{"compound": "AlIn2Sb2As", "space_group": "Imm2, No. 44", "method": "MACE-MPA-0 (machine-learned potential)", "volume per atom [A^3/atom]": 31.5}
{"compound": "CuAu2", "space_group": "P-3m1, No. 164", "method": "DFT-PBE", "volume per atom [A^3/atom]": 16.4}
{"compound": "ordered GeS0.5Se0.5", "space_group": "P2_1/m, No. 11", "method": "rev-vdW-DF2", "volume per atom [A^3/atom]": 22.3}
{"compound": "WTiGe", "space_group": "P-62m, No. 189", "method": "PET-OMat-S (machine-learned potential)", "volume per atom [A^3/atom]": 15.9}
{"compound": "Zn3CdSe2Te2", "space_group": "Cmm2, No. 35", "method": "DFT-PBE", "volume per atom [A^3/atom]": 28.0}
{"compound": "Sn3HfC4", "space_group": "P-43m, No. 215", "method": "PET-OMat-S (machine-learned potential)", "volume per atom [A^3/atom]": 16.5}
{"compound": "AuCuSn2", "space_group": "R3", "method": "DFT-PBEsol", "volume per atom [A^3/atom]": 20.5}
{"compound": "AgRu", "space_group": "R-3m, No. 166", "method": "DFT-PBE", "volume per atom [A^3/atom]": 15.6}
{"compound": "rock-salt NaF", "space_group": "Fm-3m, No. 225", "method": "AM05", "volume per atom [A^3/atom]": 13.0, "experiment": "volume = 12.49 Å³/atom (341 K, diffraction)"}
{"compound": "Ga3Al3As2P4", "space_group": "Cm, No. 8", "method": "WC", "volume per atom [A^3/atom]": 21.4}
{"compound": "Zn2SrAs2", "space_group": "P-3m1, No. 164", "method": "DFT-PBEsol", "volume per atom [A^3/atom]": 21.9}
{"compound": "FeCo", "space_group": "R-3m, No. 166", "method": "DFT-PBEsol", "volume per atom [A^3/atom]": 10.9, "experiment": "FeCo (Pm-3m): volume = 11.66 Å³/atom (diffraction)"}
{"compound": "VPb2YO6", "space_group": "Amm2, No. 38", "method": "DFT-PBEsol", "volume per atom [A^3/atom]": 15.3}
{"compound": "SnTi3O8", "space_group": "R-3, No. 148", "method": "DFT-PBE", "volume per atom [A^3/atom]": 10.2}
{"compound": "GaInO3", "space_group": "R-3, No. 148", "method": "DFT-PBEsol", "volume per atom [A^3/atom]": 11.1, "experiment": "GaInO3 (P63/mmc): volume = 11.42 Å³/atom (diffraction)"}
{"compound": "TiNbSi4", "space_group": "F222", "method": "DFT-PBEsol", "volume per atom [A^3/atom]": 14.1}